Computed values

Q: What does r²SCAN give for the (1 0 0) face of Cu2Si2Y [P4/nmm, no. 129]?
A: The work function is 4.3 eV.

Q: What does r²SCAN give for CClLaN2 [P21/m, no. 11]?
A: The magnetic moment is 0.0 μB per atom.

Task: estimate the r²SCAN result for Sr2PdAl2 [C2/c].
Answer: volume 27 Å³ per atom

Q: What does r²SCAN give for Au2Tm [I4/mmm, no. 139]?
A: The ratio of the second-greatest to the greatest of the three principal plasma energies is 0.97, the share of sunlight that a flat surface absorbs is 47 %, the transmittance of daylight through a film 10 nm thick is 23 %, the plasmonic quality −ε1/ε2 at 633 nm is 0.00, the reflectance at 633 nm is 55 % and the contrast of the reflectance between polarisations at 633 nm is 2 points.

Task: estimate the HSE06 result for Ca14CdO16Zn [P4/mmm, no. 123].
Answer: formation energy -2.8 eV per atom

Q: What does strained cells' stresses (r2SCAN+rVV10) give for antifluorite dimagnesium germanide [Fm-3m, no. 225]?
A: The longitudinal modulus, as AMSET was given it is 124 GPa.

Q: What does Boltzmann equation in PBEsol give for Mg2HgSe3 [Cc] (temperature: 300)?
A: The mean lattice thermal conductivity at 300 K by the Boltzmann equation in PBEsol is 1.41 W/(m K) and the mean width of the phonons, as a share of their frequency, at 300 K by the Boltzmann equation in PBEsol is 2.80 %.

Task: estimate the r2SCAN+rVV10 result for Bi2GeS4 [R-3m, no. 166].
Answer: density 6.05 g/cm³, energy above competing phases 68 meV/atom and cohesive energy 3.41 eV/atom

Task: estimate the r²SCAN result for KAg2As2 [I4/mmm].
Answer: magnetic moment 0.0 μB per atom

Task: estimate the r2SCAN+rVV10 result for CdTe2Zn [R3m, no. 160].
Answer: density 5.70 g/cm³, energy above competing phases 21 meV/atom and cohesive energy 2.49 eV/atom

Task: estimate the r2SCAN+rVV10 result for indium pyrosilicate [C2/m, no. 12].
Answer: density 5.04 g/cm³, energy above competing phases -27 meV/atom and cohesive energy 5.70 eV/atom
In experiments on it, the density is 5112 kg/m³.

Task: estimate the r2SCAN+rVV10 result for Ba4Bi3 [I-43d, no. 220].
Answer: density 6.56 g/cm³, energy above competing phases 22 meV/atom, cohesive energy 3.52 eV/atom and states at Fermi level 1.05 per eV per atom

Q: What does r²SCAN give for O2Sb2Se [I4/mmm, no. 139]?
A: The volume is 17 Å³ per atom.

Q: What does r²SCAN give for orthorhombic Cu8GeS6?
A: The volume is 16 Å³ per atom.
As measured, it has a volume of 16.14 Å³/atom (diffraction).

Q: What does r²SCAN give for Co3Ni2Y [Cmmm, no. 65]?
A: The volume is 14 Å³ per atom.

Task: estimate the isotropic Eliashberg theory in r2SCAN result for Cs6RbS [C2/c, no. 15].
Answer: superconducting temperature by isotropic Eliashberg theory 0.0 K